Calculated properties

At the rev-vdW-DF2 level, In2GaB3N6 (space group P-6, #174) (remark: doubtful: the cell and its end members may not have kept one structure) shows an energy of mixing ΔE_mix (reference states: InB2N3 and InGa2N3, both in space group P63/mcm) of 101.6 meV/atom.

At the r²SCANh level, HgZnTe2 (space group R3m) shows a calculated largest gap near E_F of 1.028 eV and a calculated E_LUMO − E_HOMO of 1.028 eV.

According to r²SCAN+D3(BJ), ordered MoS0.5Se1.5 (space group P2/m, #10) has a cell parameter a of 5.656 Å, a cell parameter along the b axis of 3.268 Å, a c-axis lattice parameter of 12.87 Å, a ρ_calc of 6.435 g/cc, a mean nearest-neighbor separation of 2.462 Å and an angle between the a and c axes of the conventional cell of 90.49 degrees.

According to DFT-PBE, CsScBr2Cl (space group P4/mmm, #123) has an incompressibility of 29 GPa.

At the DFT-PBE level, the (11-20) facet of Rb2LiFeF6 (space group P-3m1, #164) (12.1 Å film) shows a mean nearest-neighbor separation of 2.114 Å, a height difference between the highest and lowest nuclei in the film of 11.56 Å and a shortest interatomic distance d_min of 1.839 Å.

At the DFT-PBE level, the (10-10) facet of SiPb (space group P63mc, #186) (15.3 Å film) shows a work function of 4.40 eV.

According to r²SCAN+D3(BJ)-ATM, Li_{Mg} in S phase (MgCuAl2) (1 in 12) has a DOS within ~0.4 eV of E_F of 0.251 states/eV per atom.

According to RPBE, a free-standing 2D crystal of ScSbSeTe2 (remark: doubtful) has an E_vac − E_CBM of 3.26 eV.

According to DFT (LDA), Pb2Sb3AsO12 (space group P312) has a m_e* of 0.39 mₑ.

According to DFT-PBE, the (110) facet of Ti2ZnSi (space group Pmmm, #47) (4.5 Å film) has a DOS within ~0.2 eV of E_F of 1.198 states/eV per atom.

According to DFT-PBE, the (100) surface of ZrTiO4 (space group Pmn21) (5.8 Å film) (remark: doubtful: it includes the strain energy of another functional's geometry) has a surface formation energy of 0.29 J m⁻².

According to DFT-PBE, V3Co2NiSi3 (space group P3m1, #156) has a cell parameter a of 3.826 Å and a c-axis lattice parameter of 9.641 Å.

According to DFT (LDA), the (110) facet of LiPN2 (space group I-42d, #122) (9.7 Å film) has an IP of 6.38 eV.

According to DFT-PBEsol, the (010) facet of HfSiO4 (space group Cmmm, #65) (13.0 Å film) has an IP of 7.26 eV.

At the SCAN level, diamond cubic Si (space group Fd-3m, #227) shows an average volume per atom of 20.1 Å³ per atom. Measurements on Si (Fd-3m) find a volume of 20.02 Å³/atom (diffraction).

According to HSE06@PBE, the (010) surface of TaNbO5 (space group P21/m) (9.6 Å film) has an E_vac − E_CBM of 3.36 eV.